Ga2AlP2As [Imm2, No. 44] by HSE12 → theoretical band gap 2.42 eV
CaAgSn3 [I4mm], on the lattice of BaAgSn3 by HSE06 → theoretical band gap 0.00 eV
wurtzite BAs [P6_3mc, No. 186], pressure: 8 GPa by DD-RSH-CAM → theoretical band gap 1.75 eV [experiment: BAs (cubic (zinc blende), F-43m) at ambient pressure: band gap 1.82 eV (single crystal, 300 K, UV-visible absorption)]
Ni4SnSiO8 [F-43m, No. 216], pressure: 8 GPa by r2SCAN+rVV10 → theoretical band gap 1.93 eV